Calculated properties

FeAl (Pm-3m, No. 221); AM05; magnetic moment 0.3 μ_B/atom
paraelectric SbSI; GGA-PBEsol; ΔH_f -0.3 eV/atom [measured: SbSI (phase not stated): formation enthalpy = -25.4 kcal/mol (vapour pressure measurement)]
BiCuOSe (P4/nmm, No. 129); r²SCAN; mean atomic volume 17 Å³ per atom
wurtzite GaN (P63mc); HSE; highest zone-center phonon frequency with LO-TO splitting 753 cm⁻¹ [measured: zone-centre LO phonon = 92 meV]
Ba4Cu3Ge20 clathrate; revPBE; lattice constant a 10.891 angstrom [measured: a = 10.676 Å (diffraction)]
B1 PbS; r2SCAN0; elastic constant C33 145 GPa; elastic constant C44 22.1 GPa; elastic constant C66 22.1 GPa [measured: C44 = 23 GPa (300 K)]
orthorhombic LuFeO3 (Pnma, No. 62); HSE; lattice constant a 5.543 angstrom; unit-cell parameter b 7.586 angstrom; cell length c 5.209 angstrom [measured: a = 5.547, b = 7.565, c = 5.213 Å (diffraction, on the paper's own axes)]
La2ZrS5 (Pnma, No. 62); PBE0; calculated band gap 2.5 eV
Ni3V2O8 (Cmce); revPBE+D3 (remark: D3 may have made this false); ΔH_f -1.5 eV/atom
URu2Si2 (I4/mmm); revPBE+D3 (remark: the same as without the splitting, since it is a metal in revPBE+D3); highest zone-center phonon frequency with LO-TO splitting 490 cm⁻¹
Cu3Au-type CrPt3; r2SCAN+D3; ΔH_f -0.3 eV/atom
Nb2SnC MAX phase (P63/mmc); r2SCANh; ΔH_f -0.5 eV/atom
CeB6 (Pm-3m); BLYP; v_L 8.18 km/s; transverse elastic wave velocity 5.00 km/s; Θ_D 734 K [measured: Debye temperature = 747 K]
CsHoZnTe3 (Cmcm, No. 63); AM05; mean atomic volume 36 Å³ per atom [measured: volume = 35.31 Å³/atom (153 K, diffraction)]
TlHgCl3 (Pnma), on the r2SCAN+rVV10 structure; HSE; calculated direct gap E_g^dir 3.45 eV [measured: band gap = 2.74 eV (single crystal, 292 K, optical absorption edge)]
CaMn2O4 marokite; BEEF-vdW; v_L 6.20 km/s; transverse elastic wave velocity 3.72 km/s; Θ_D 535 K
CaI2 (P-3m1, No. 164), based on the r²SCAN-rVV10 crystal structure; G0W0 from PBE; calculated band gap 5.8 eV [measured: band gap = 6.0 eV]
α-BeCl2; vdW-DF-cx; mean atomic volume 23 Å³ per atom [measured: volume = 22.58 Å³/atom (diffraction)]
cubic Laves phase ZrMo2; r²SCAN; ΔH_f -0.1 eV/atom [measured: formation enthalpy = -17.4 kJ/mol (powder, high-temperature direct synthesis calorimetry)]
LiTi2O4 spinel; RPBE; calculated band gap 0.0 eV
rock-salt CoO; HSEsol; ω_TO(Γ) 367 cm⁻¹ [measured: zone-centre TO phonon = 347 cm⁻¹ (rock-salt, neutron scattering)]
B2 RhAl; r²SCAN; lattice constant a 2.977 angstrom [measured: a = 2.981 Å (B2)]
Fe2BP3O12 (P6_3/m, No. 176); PBE0 (remark: in its own antiferromagnetic order); magnetic moment 0.0 μ_B/atom
hexagonal La2O2S; GGA-PBE; mean atomic volume 20 Å³ per atom [measured: volume = 19.70 Å³/atom (diffraction)]